Calculated properties

GeMoO4 (I41/a, tetragonal) | DFT-r2SCAN | volume: 12.6 Å³ per atom
Hf4NiIr3 (Amm2, orthorhombic) | DFT-r2SCAN | volume: 17.4 Å³ per atom
Rb2PtC2 (P-3m1, trigonal) | r2SCAN+rVV10 | volume: 25.6 Å³ per atom [experiment: volume 26.08 Å³/atom (diffraction)]
RbPd2Sb2 (I4/mmm) | DFT-r2SCAN | volume: 28.0 Å³ per atom
SrTi2O2 (R-3m, rhombohedral) | DFT-r2SCAN | volume: 13.5 Å³ per atom
Ta3Ru2Rh (Pmma) | DFT-r2SCAN | volume: 15.8 Å³ per atom
Pb2O3 (Pmn21) | r2SCAN+rVV10 | volume: 16.9 Å³ per atom [experiment: Pb2O3 (P21/c): volume 15.28 Å³/atom (diffraction)]
PrPt2B2C (I4/mmm) | r2SCAN+rVV10 | volume: 13.3 Å³ per atom
CsNaLa2O4 (Pm) | r2SCAN+rVV10 | volume: 20.0 Å³ per atom
CdNiVO4 (Imma, orthorhombic) | DFT-r2SCAN | volume: 11.4 Å³ per atom
HfRu2Si2 (I4/mmm, tetragonal) | DFT-r2SCAN | volume: 15.3 Å³ per atom
Ba3CaSi2 (P21/m) | DFT-PBE | volume: 35.7 Å³ per atom
Ag2BaSiO4 (I-42m, tetragonal) | DFT-HSE06 | volume: 14.8 Å³ per atom
CoTe (P63/mmc, hexagonal) | r2SCAN+rVV10 | volume: 18.3 Å³ per atom
Ce3Co3As4 (I-43d, cubic) | DFT-PBE | volume: 18.5 Å³ per atom
Rb2Se2 (P-62m, hexagonal) | HSEsol | volume: 37.3 Å³ per atom
GdPd6Ag (Fm-3m, cubic) | DFT-r2SCAN | volume: 16.4 Å³ per atom
Tl4Ba3O5 (R-3m, rhombohedral) | r2SCAN+rVV10 | volume: 21.8 Å³ per atom
NaPtBi (P213, cubic) | DFT-r2SCAN | volume: 26.6 Å³ per atom
LaYIr4 (R-3m, rhombohedral) | DFT-r2SCAN | volume: 18.5 Å³ per atom
Tl2SnSb2Se6 (P-3, trigonal) | r2SCAN+rVV10 | volume: 29.8 Å³ per atom
Sc2Ni2Ge (I4/mmm, tetragonal) | DFT-r2SCAN | volume: 16.8 Å³ per atom
CuMnF4 (P-1, triclinic) | DFT-r2SCAN | volume: 12.1 Å³ per atom
KNaNbOF5 (Pna21, orthorhombic) | DFT-r2SCAN | volume: 15.8 Å³ per atom [experiment: volume 15.75 Å³/atom (153 K, diffraction)]
Li2ZnAl2S5 (P21) | r2SCANh | volume: 19.8 Å³ per atom
half-Heusler HfRhSb (F-43m) | DFT-r2SCAN | volume: 20.4 Å³ per atom
matlockite-type BaIF (P4/nmm) | r2SCAN+rVV10 | volume: 28.5 Å³ per atom [experiment: volume 28.74 Å³/atom (diffraction)]
LuNi5 (P6/mmm, hexagonal) | DFT-r2SCAN | volume: 12.9 Å³ per atom [experiment: volume 13.39 Å³/atom (diffraction)]
Fe2GaAl3 (P4mm), no spin | DFT-r2SCAN | volume: 12.5 Å³ per atom
SrAuTeF (Cmme) | r2SCAN+rVV10 | volume: 23.2 Å³ per atom
NaPa(AsO4)2 (I-4m2, tetragonal) | DFT-r2SCAN | volume: 13.0 Å³ per atom
HfTaN3 (Cmcm) | DFT-r2SCAN | volume: 11.0 Å³ per atom